Computed values

sX-LDA predicts that Ba2InO3F [P4/nmm] has a computed band gap of 3.29 eV. In the lab, it shows a band gap of 4.28 eV (powder, diffuse reflectance).
HISS gives Hf6CN5 [R-3] a DOS within ~0.4 eV of EF of 0.162 states/eV per atom.
DFT-PBEsol gives Pt2NiCuAl6 [P3m1, #156] an enthalpy of formation of -0.72 eV per atom.
PET-OMat-S (machine-learned potential) predicts that a neutral Si antisite on the Ga site in Y3NiGa3Si2 [P31m, #157] (27 atoms per supercell, pure elements as reference) has a ΔEf of 0.36 eV.
MS0 predicts that KTaO3 [R-3, #148] has a computed band gap of 4.88 eV. Experiment gives KTaO3 (Pm-3m) a band gap of 3.6 eV (powder, diffuse reflectance absorption spectroscopy).
DFT-r2SCAN gives Cd2Ta2O7 [Fd-3m] a mean atomic volume of 12.8 Å³ per atom. As measured, it has a volume of 12.71 Å³/atom (diffraction).
DFT (LDA) gives a neutral Ti vacancy (next to 8 Al and 4 Ti) in Ti5TaAl6 [Cmmm] (36-atom cell, from the pure elements) (remark: doubtful: it includes the strain energy of another functional's geometry) a ΔEf of 2.19 eV.
HSE12s gives a substitutional Ni impurity at the Ir site in IrIn6 [P4/mmm, #123] (substituted fraction x = 1/4) a DOS within ~0.4 eV of EF of 0.414 states/eV per atom.
HSEsol gives the CdZnO2 (010) surface [Cmc21, #36] (slab thickness = 19.0 Å) a computed direct gap Eg,dir of 1.091 eV.
r2SCAN+D3(BJ) predicts that CdZn4S3Te2 [Imm2, #44] has a harmonic mean of the directional hole effective masses of 0.539 m_0.
PBEsol+U gives a substitutional Re impurity at the Ti site in corundum-type Ti2O3 (substituted fraction x = 1/16) a DOS within ~0.4 eV of EF of 0.378 states/eV per atom.
DFT-HSE06 predicts that IrAu8 [I4/mmm, #139] has an enthalpy of formation of 0.18 eV per atom.